- TaW4Mo4, (100) film, about 10 Å thick (on the ordered crystal's own axes): BEEF-vdW work function 4.34 eV
- gadolinium niobate (C2/c), (010) slab, d_slab = 11.0 Å: HSE06 computed band gap 4.96 eV; vs experiment: bulk GdNbO4 (monoclinic fergusonite, C2/c): band gap 4.93 eV (powder, UV-vis diffuse reflectance)
- Ba₅Ga (P4/mmm), (110) slab, d_slab = 5.8 Å: LDA computed band gap 0.00 eV
- ZrRhCuIn, (110)-oriented film, roughly 9 Å in thickness, outermost Cu sites occupied by Ag: HSE06 work function 4.07 eV
- CoAl₃ (P6₃/mmc), Al_Co⁰, Al-rich case, periodic cell with 32 atoms: r2SCAN formation energy 2.48 eV
- Fe₃SnGe (R3̄m): PET-OMat-S (machine-learned potential) (remark: without LO-TO splitting) highest zone-center phonon 268 cm⁻¹
- ilmenite CdSnO3 (R-3), Ca substituting for Sn, 1 in 8: r2SCAN net spin moment of the cell 2 μB, largest spin moment on one atom 0.191 μB
- AgCu₂PS₄ (Pmn2₁), Sb_S (site 1 of 3), 1 of 16 replaced: r2SCAN substitution energy 2.06 eV
- Li₂MgZrSe₄ (P2/m): PBEsol bulk modulus 48 GPa
- ReO3-type tungsten(VI) oxide, Ag_W, 1 of 8 replaced: MS2 substitution energy 12.59 eV
- Zr₅GaSn₂ (C2/c), V_Zr⁰ (6-fold site), pure-element reservoirs, 32-atom supercell: r2SCAN+SOC (remark: doubtful: it includes the strain energy of another functional's geometry) formation energy 2.31 eV
- Ir₃Rh (Pm3̄m), (111) slab, d_slab = 4.4 Å: MS1 (remark: doubtful) density of states within about 0.2 eV of the Fermi level 1.306 states/eV per atom
- VTaO₄ (P2/c), Oᵢ⁰, 24 atoms per supercell: optB88-vdW computed widest gap near the Fermi level 0.691 eV, computed gap between filled and empty levels 0.000 eV
- TaRhCoZn (F4̄3m), (110) slab, d_slab = 6.4 Å: PBEsol work function 4.73 eV
- C54 titanium disilicide (Fddd): N12 density of states within about 0.4 eV of the Fermi level 0.385 states/eV per atom
- TaMnPt2 (I4/mmm), (100) surface, 7.7 Å film: HSE03 (remark: doubtful: it includes the strain energy of another functional's geometry) surface energy 2.14 J/m²
- ScAu4 (I4/m): r2SCAN lattice constant a 6.603 Å, lattice constant c 4.062 Å, density 15.62 g/cm³, mean distance to the nearest neighbour 2.886 Å, mean distance from Sc to its 12 nearest neighbours 2.917 Å
- Fe2CoNi4 (R3m): PET-OMat-S (machine-learned potential) (remark: without LO-TO splitting) highest zone-center phonon 292 cm⁻¹
- In₄PAs₃ (P222₁), Te_As (site 3 of 3), 1 of 12 replaced: LDA computed gap between filled and empty levels 0.000 eV
- Mg₃S₂Se (Cm): HSE06 mean distance from Se to its 4 nearest neighbours 2.550 Å
- HfZr3O8 (I-42m), Nb substituting for Zr (site 2 of 2), 1 in 12: PET-OMat-S (machine-learned potential) substitution energy 2.81 eV
- YbPb (P4/mmm): PBEsol formation energy -0.54 eV per atom; vs experiment: formation enthalpy -130 kJ/mol (300 K, direct synthesis calorimetry)
- Sc8Pt6SnGe (Fmm2): r2SCAN volume 19.3 Å³ per atom
- La₂OSeF₂ (R3̄m), I_Se, 1 of 6 replaced: PBEsol net spin moment of the cell 1 μB, largest spin moment on one atom 0.047 μB
- Y₂Pt₂Sn (P4/mbm), (100) slab, d_slab = 11.4 Å: r2SCAN (remark: doubtful) density of states within about 0.2 eV of the Fermi level 0.444 states/eV per atom
- CaIn₂SnBi₂ (Pmc2₁): PBEsol density of states within about 0.4 eV of the Fermi level 0.428 states/eV per atom
- WAl5 (P6322), Ir substituting for W, 1 in 8: r2SCAN+D3(BJ)-ATM (remark: doubtful) substitution energy -0.79 eV
- ScV2B6 (P6/mmm), (10-10) surface, 13.6 Å film: SevenNet-l3i5 (machine-learned potential) surface energy 3.23 J/m²
- AlIn3Ga6P10 (P1): PBEsol formation energy -0.35 eV per atom
- HfNb3WC5 (R3m), Ti substituting for Hf, 1 in 4: HSE06 (remark: doubtful: the cells may differ in a second way, such as a distortion that only some of them made, so their differences needn't come from the stated change) substitution energy 0.05 eV
- Y₃Fe₈Ni (R3̄m), Ni_Fe⁰ (7-fold site), 36 atoms per supercell: HSE06 density of states within about 0.4 eV of the Fermi level 0.430 states/eV per atom, spin polarisation near the Fermi level -32.09 %, net spin moment of the cell 55.68 μB, largest spin moment on one atom 2.954 μB
- Hf₂ZrTi₂S₁₀ (P3m1), Cl_S (site 8 of 10), 1 of 30 replaced: rVV10 substitution energy -0.16 eV